* Mg3Sc3Zn2Al in P-62m: r²SCAN density 3.362 g/cm3, average nearest-neighbor distance 2.843 Å, lattice parameter along the a axis 7.767 Å, unit-cell parameter c 3.455 Å, average Sc-site bond length (11 nearest neighbors) 3.081 Å
* intermetallic Mn$_2$FeGa in F$\bar{4}$3m, -3% biaxial strain in the (001) plane, other dimensions held: HSE12 net spin moment 2.87 μ_B/atom; vs experiment: unstrained Mn2FeGa (tetragonal Heusler (D0_22-type), I4/mmm): saturation moment per atom = 0.1775 μB (5 K, magnetometry)